DFT results

We ran PBE on CoNi3Sn4 [R3, No. 146] and found that its a is 7.164 Å, its unit-cell parameter c is 8.809 Å, its calculated density is 9.031 g/cm³ and its average nearest-neighbor distance ⟨dNN⟩ is 2.649 Å. We ran PBE on kesterite Cu2Se4SnZn (at 0.5 GPa) and found that its a is 5.752 Å, its unit-cell parameter c is 11.49 Å, its calculated density is 5.477 g/cm³, its average nearest-neighbor distance ⟨dNN⟩ is 2.462 Å, its distance from zinc to the closest atom in its first coordination shell is 2.486 Å and its maximum first-shell Zn–neighbour separation r_max is 2.486 Å. In experiments on Cu2Se4SnZn (I-4) at ambient pressure, a = 5.692, c = 11.344 Å (powder X-ray diffraction). In experiments on Cu2Se4SnZn (tetragonal, I-4) at ambient pressure, the density is 5.68 g/cm³. We ran PBE+U on K4CuMnF8 [P4/mmm] and found that its a is 4.200 Å and its unit-cell parameter c is 13.23 Å. When HgSb2Si [R3m, No. 160] is calculated with PBE, the a is 4.508 Å, the unit-cell parameter c is 21.98 Å, the calculated density is 6.079 g/cm³, the average nearest-neighbor distance ⟨dNN⟩ is 2.673 Å, the distance from antimony to the closest atom in its first coordination shell is 2.579 Å and the maximum first-shell Sb–neighbour separation r_max is 2.876 Å. We ran r²SCAN on AlZr2 [I4/mcm, No. 140] (-0.5% (001) biaxial strain) and found that its a is 6.784 Å, its unit-cell parameter c is 5.448 Å, its calculated density is 5.548 g/cm³, its average nearest-neighbor distance ⟨dNN⟩ is 2.847 Å, its distance from zirconium to the closest atom in its first coordination shell is 2.908 Å and its maximum first-shell Zr–neighbour separation r_max is 2.916 Å. Measurements on unstrained AlZr2 (I4/mcm) find a = 6.854, c = 5.501 Å (powder, X-ray diffraction). Measurements on unstrained AlZr2 (phase not stated) find a density of 5.654 g/cm³ (X-ray density). We ran PBE on tetragonal O2Zr (-1.5% (001) biaxial strain) and found that its a is 3.568 Å, its unit-cell parameter c is 5.317 Å, its calculated density is 6.044 g/cm³, its average nearest-neighbor distance ⟨dNN⟩ is 2.065 Å, its distance from zirconium to the closest atom in its first coordination shell is 2.065 Å and its maximum first-shell Zr–neighbour separation r_max is 2.065 Å. Experimentally, unstrained O2Zr (tetragonal, P42/nmc) has a = 5.11 Å (face-centred fluorite-type cell) and a density of 6.1 g/cm³ (high-temperature form). We ran PBEsol on HgZnSSe [P3m1] (-0.5% biaxial strain in the (11-20) plane) and found that its a is 4.014 Å, its unit-cell parameter c is 6.751 Å, its calculated density is 6.609 g/cm³, its average nearest-neighbor distance ⟨dNN⟩ is 2.434 Å, its distance from sulfur to the closest atom in its first coordination shell is 2.402 Å and its maximum first-shell S–neighbour separation r_max is 2.500 Å. We ran PBEsol on Co2IrPd2Si5 [P4mm, No. 99] (at 3 GPa) and found that its a is 2.833 Å, its unit-cell parameter c is 15.13 Å, its calculated density is 9.074 g/cm³, its average nearest-neighbor distance ⟨dNN⟩ is 2.458 Å, its distance from palladium to the closest atom in its first coordination shell is 2.588 Å and its maximum first-shell Pd–neighbour separation r_max is 3.071 Å. We ran PBEsol on Br3Li6N [Fm-3m, No. 225] (at 12 GPa) and found that its a is 8.172 Å, its calculated density is 3.595 g/cm³, its average nearest-neighbor distance ⟨dNN⟩ is 2.063 Å, its distance from lithium to the closest atom in its first coordination shell is 1.791 Å, its maximum first-shell Li–neighbour separation r_max is 1.791 Å and its relative volume change is -22.09 %. As measured, Br3Li6N (Fm-3m) at ambient pressure has a = 8.928 Å (powder X-ray diffraction). When GaInSSe [Cm, No. 8] is calculated with PBE+D3(BJ), the a is 11.03 Å, the lattice constant b is 3.878 Å, the unit-cell parameter c is 4.622 Å, the calculated density is 5.290 g/cm³, the average nearest-neighbor distance ⟨dNN⟩ is 2.449 Å and the ∠(a, c) of the conventional cell is 110.1 °. When AlAsGaN [P3m1, No. 156] (-2.4% (0001) biaxial strain) is calculated with PBEsol, the a is 3.479 Å, the unit-cell parameter c is 6.062 Å, the calculated density is 4.851 g/cm³, the average nearest-neighbor distance ⟨dNN⟩ is 2.046 Å, the distance from nitrogen to the closest atom in its first coordination shell is 1.883 Å and the maximum first-shell N–neighbour separation r_max is 2.082 Å. When Ba2Mn3O8Sc [P4/mmm, No. 123] is calculated with PBE+U, the a is 3.913 Å and the unit-cell parameter c is 11.73 Å. When Mn2Fe5 [R-3m] (+4.5% uniaxial strain along [0001]) is calculated with PBE (remark: doubtful), the a is 2.429 Å, the unit-cell parameter c is 43.91 Å, the calculated density is 8.639 g/cm³, the average nearest-neighbor distance ⟨dNN⟩ is 2.429 Å, the distance from iron to the closest atom in its first coordination shell is 2.429 Å and the maximum first-shell Fe–neighbour separation r_max is 2.529 Å. When tetragonal SrHfO3 [I4/mcm] is calculated with PBE, the a is 5.790 Å, the unit-cell parameter c is 8.349 Å, the calculated density is 7.455 g/cm³ and the average nearest-neighbor distance ⟨dNN⟩ is 2.199 Å. In experiments on SrHfO3 (perovskite), the density is 7.74 g/cm³ (from unit-cell volume). When TiWO5 [Pmn21] is calculated with PBEsol, the a is 3.792 Å, the lattice constant b is 3.852 Å, the unit-cell parameter c is 12.56 Å, the calculated density is 5.644 g/cm³, the average nearest-neighbor distance ⟨dNN⟩ is 1.814 Å and the distance from oxygen to the closest atom in its first coordination shell is 1.705 Å. We ran PBE+D3(BJ) on Fe4STe3 [I4mm] (at 12 GPa) and found that its a is 4.876 Å, its unit-cell parameter c is 11.24 Å, its calculated density is 7.929 g/cm³, its average nearest-neighbor distance ⟨dNN⟩ is 2.333 Å, its distance from tellurium to the closest atom in its first coordination shell is 2.492 Å and its maximum first-shell Te–neighbour separation r_max is 2.514 Å.